Mg$_{3}$Sb$_{2}$ (trimagnesium diantimonide) [C2/m], neutral Mg-site vacancy (6-fold site), -2% biaxial strain in the (10$\bar{1}$0) plane, 30-atom supercell | DFT-PBEsol (remark: doubtful) | net spin magnetization integrated over the cell 0.317 μ_B | maximum site-projected spin moment 0.025 μ_B
ordered Zn$_{0.2}$Cd$_{0.8}$S$_{0.8}$Te$_{0.2}$ [I$\bar{4}$m2] | DFT-PBEsol | volumetric mass density 5.085 g/cc | mean nearest-neighbour distance 2.506 Å | lattice parameter a 4.143 Å | c-axis lattice parameter 29.33 Å | average bond length from Zn to its 4 closest atoms 2.377 Å | average bond length from Cd to its 4 closest atoms 2.585 Å
Mg3Zn4S6Se [P1], neutral Zn vacancy (site 1 of 4), 28-atom cell | DFT-PBEsol (remark: doubtful: the moment doesn't fit the electron count, so bands are partly filled on this k-mesh) | net spin magnetization integrated over the cell 0.775 μ_B | maximum site-projected spin moment 0.170 μ_B
CuTlSe2 [I-42d], (110) surface, 4.1 Å film | HSEsol | EA 4.53 eV
Ga$_{4}$AlN$_{3}$P$_{2}$ [Cm], Si-for-N substitution (next to 3 Al and 1 Ga), 1 out of 9 | DFT-PBEsol | lattice parameter a 5.983 Å | length of lattice vector b 3.455 Å | c-axis lattice parameter 14.58 Å | ⟨d⟩ from the doped site to its 4 NNs 2.343 Å | volume change per atom 4.069 %
2H-WSSe, 2D slab, 2L | DFT-PBE | hole effective mass m$_{h}$* harmonically averaged over directions 1.015 m_e
ordered AlP$_{0.4}$As$_{0.6}$ [I$\bar{4}$m2] | DFT-PBEsol | shear sound speed (polycrystalline) 3.615 km s⁻¹ | θ$_{D}$ from elastic constants 428.2 K
NiAl$_{3}$ (nickel trialuminide) [P2$_{1}$/m], (010) facet, d$_{slab}$ = 4.3 Å | DFT-PBE (remark: doubtful) | D(E) averaged from about 0.2 eV below to about 0.2 eV above E$_{F}$ 0.555 states/eV per atom
ordered Mg$_{0.5}$Cd$_{0.5}$Te [P3m1], As-for-Te substitution (site 4 of 6), 1 out of 18 | DFT (r2SCAN) | computed ε(lowest unoccupied) − ε(highest occupied) 0.000 eV
ordered Hf$_{0.5}$Ti$_{0.5}$Te$_{2}$, 2D slab | AM05 | D(E) averaged from about 0.4 eV below to about 0.4 eV above E$_{F}$ 0.368 states/eV per atom
ordered SnSi$_{1.5}$Ge$_{0.5}$N$_{4}$ [Pm], neutral interstitial Sn, 28 atoms/cell | HSE06@PBE | computed widest band gap in the vicinity of the Fermi level 1.774 eV | computed ε(lowest unoccupied) − ε(highest occupied) 1.774 eV
Heusler Ni$_{2}$MnSn (110), d$_{slab}$ = 6.4 Å | CHGNet 0.3.0 (machine-learned potential) | surface energy σ 0.79 J/m^2
β-gallia (100) [C2/m], d$_{slab}$ = 6.1 Å | PBE0@PBE | EA 4.34 eV [expt.: electron affinity 4 eV (single crystal, (100) face, photoemission spectroscopy)]
TaMo$_{3}$N$_{4}$, slab cut parallel to the (10$\bar{1}$0) plane, thickness ~7 Å, P replacing the outermost N atoms | DFT (LDA) | D(E) averaged from about 0.2 eV below to about 0.2 eV above E$_{F}$ 0.666 states/eV per atom
zinc-blende indium(III) antimonide (110) [F$\bar{4}$3m], d$_{slab}$ = 11.7 Å | DFT (r2SCAN) (remark: doubtful: it includes the strain energy of another functional's geometry) | surface energy σ 0.45 J/m^2
ordered In$_{0.5}$Al$_{0.5}$N [R3m], O-for-N substitution (next to 1 Al and 3 In), 1 out of 14 | DFT (r2SCAN) | energy of substitution -2.03 eV
ZrTa [Cmmm] | r2SCAN+D3(BJ)-ATM+SOC | computed band gap 0.00 eV
zinc-blende CdSe [F-43m], (110) surface, 4.3 Å film | PBEsol+D3(BJ) (remark: doubtful: it includes the strain energy of another functional's geometry) | surface energy σ 0.49 J/m^2
TiTaAl$_{4}$ (010) [Amm2], d$_{slab}$ = 7.7 Å | DFT (r2SCAN) | D(E) averaged from about 0.2 eV below to about 0.2 eV above E$_{F}$ 0.440 states/eV per atom
RuNiAl$_{2}$ (110) [P4/mmm], d$_{slab}$ = 4.2 Å | DFT-PBE | mean nearest-neighbour distance 2.498 Å | slab thickness between the outermost nuclei 2.124 Å | shortest interatomic distance d$_{min}$ 2.479 Å
Ge$_{5}$Si [R3], In-for-Si substitution (site 2 of 2), 1 out of 4 | DFT (r2SCAN) (remark: doubtful: it includes the strain energy of another functional's geometry) | energy of substitution 0.48 eV
SnC (tin monocarbide) [P3m1], (11$\bar{2}$0) facet, d$_{slab}$ = 5.3 Å | DFT-PBEsol | mean nearest-neighbour distance 1.882 Å | slab thickness between the outermost nuclei 4.098 Å | shortest interatomic distance d$_{min}$ 1.308 Å
B2 ruthenium monoaluminide, neutral Al-site vacancy, 32 atoms/cell | DFT-PBEsol | D(E) averaged from about 0.4 eV below to about 0.4 eV above E$_{F}$ 0.846 states/eV per atom
ordered CdS$_{0.5}$Se$_{0.5}$ [P4/mmm], neutral Cd-site vacancy (next to 2 S and 4 Se), 32-atom supercell, referenced to the pure elements | DFT-PBE (remark: doubtful: it includes the strain energy of another functional's geometry) | ΔE$_{f}$ 2.02 eV